Computed values

LiVS2 (lithium vanadium disulfide) in P6_3/mmc was studied in r2SCAN, where its bulk modulus B equals 62 GPa.
Within r2SCAN, Li2PtIn in P63/mmc is found to have an avg. imaginary dielectric constant from band-to-band transitions (800–2500 nm) of 16.8, a mean absorption cross section per unit volume of a small sphere in water at wavelengths from 700 to 1350 nm of 6.7 μm² per μm³ and a mean absorption cross section per unit volume of a small sphere in water at wavelengths from 400 to 700 nm of 32.5 μm² per μm³.
Within r2SCAN, Co3RhSi8 in Pm-3m is found to have a plasma frequency anisotropy ω_p,mid/ω_p,max along the principal axes of 1, a solar absorption efficiency of a flat surface of 43 %, a light transmittance τ_v of a layer of thickness 10 nm under daylight illumination of 50 %, a quasi-static Q_LSPR (−ε_1/ε_2) at 633 nm of 0.00, a reflectance (633 nm) of 32 % and a difference in %R between polarizations (λ = 633 nm) of 0 points.
IrZnAl in I4mm was studied in HSE06, where its net spin moment equals 0.02 μB per atom.
Within HSE06, Pt2GaSbS2 in P2_1 is found to have a net spin moment of 0.00 μB per atom.
Within PBEsol, LiNi2Al4 in R-3m is found to have a ρ of 4.10 g/cc and a DOS(E_F) of 0.35 per eV per atom.
Within r²SCAN+rVV10, Cu2CdSiTe2Se2 in Fmm2 is found to have an atomic volume of 24.8 Å³ per atom.
NaAlBiSb3 in Pnma was studied in r²SCAN+rVV10, where its shear elastic modulus equals 15 GPa and its tensile modulus equals 38 GPa.
Within PBE0, LuBO3 (lutetium borate) in R-3c is found to have an atomic volume of 12.8 Å³ per atom.
beta-uranium disilicide in P6/mmm was studied in r2SCAN, where its shear elastic modulus equals 65 GPa and its tensile modulus equals 162 GPa.
A (010)-oriented surface of BiAsO3 in P2_1/c was studied in r²SCAN+D4, where its specific surface energy equals 0.29 J m-2.
NaLiCa4Sb2O2 in Pmm2 was studied in HSE06 (remark: or more), where its HSE06-calculated hole mass m_h along the highest-mass direction equals 50 mₑ.
Within r2SCAN, CaGa2O4 (calcium gallate) in Pna2_1 is found to have a formation energy per atom of -2.45 eV atom⁻¹.
LaCuZnP2 in P2/m was studied in r2SCAN, where its ρ equals 5.68 g/cc and its E_coh equals 4.13 eV atom⁻¹.
Within r2SCAN, a (11-20)-oriented surface of 4H-aluminum nitride is found to have an ionization potential (IP) of 5.83 eV.
MgCd2Sb2 in I41/acd was studied in r²SCAN+rVV10, where its atomic volume equals 29.7 Å³ per atom.
Ca2La3Nb3O14 in P1 was studied in r²SCAN with the gap of HSE06, with independent particles, where its thin-film extinction coefficient (k) at λ = 193 nm equals 1.17 and its n (film, λ = 193 nm) equals 2.33.
TaO2Br in P4/mmm was studied in r2SCAN, where its shear elastic modulus equals 29 GPa and its tensile modulus equals 73 GPa.
Ti2Ni2In in P4/mbm was studied in r2SCAN, where its formation energy per atom equals -0.44 eV atom⁻¹.
Within r²SCAN's bands fitted to HSE06's (with spin-orbit coupling), α-cadmium diphosphide is found to have a bandgap of the input band structure (HSE06 with SOC) of 2.10 eV.
Within G₀W₀@r²SCAN, with spin-orbit coupling where it matters, averaged at 300 K, over all directions, KBaPbTaO6 in F-43m is found to have an average electron effective mass (G0W0) of 0.30 mₑ.
Cu3TiO4 in C2/m was studied in r²SCAN+U, where its net spin moment equals 0.00 μB per atom.
A (111)-oriented surface of TiNbRu2 in Fm-3m was studied in PBEsol, where its specific surface energy equals 2.64 J m-2.
A (112)-oriented surface of MgPt5Si in P4/mmm was studied in r2SCAN, where its workfunction equals 5.11 eV.
Experimentally, Cu2S (P43212) has a volume of 15.02 Å³/atom (diffraction). Cu2S (copper(I) sulfide) in P6_3/mmc was studied in HSE06+D3, where its atomic volume equals 14.2 Å³ per atom.
Be3Ta2N4 in P-6m2 was studied in r2SCAN, where its atomic volume equals 8.6 Å³ per atom.
Within r²SCAN+U, Lu2Cu2O5 in Pna21 is found to have a net spin moment of 0.00 μB per atom.
Within r2SCAN, Ca3Sc4O8 in R-3m is found to have a bulk modulus B of 140 GPa.
A (101)-oriented surface of HgGaAlGeP4 in P2_1 was studied in r2SCAN, where its specific surface energy equals 0.64 J m-2.
GaHfNBr in Pmmn was studied in r²SCAN+rVV10, where its difference in %R between polarizations (λ = 633 nm) equals 66 points.
Within r2SCAN, CaZrSiF2 in P3m1 is found to have a bulk modulus B of 79 GPa.
ilmenite-type sodium niobate was studied in r²SCAN, of the electrons alone, at long wavelengths, where its birefringence equals 0.385 and its refractive index equals 1.936.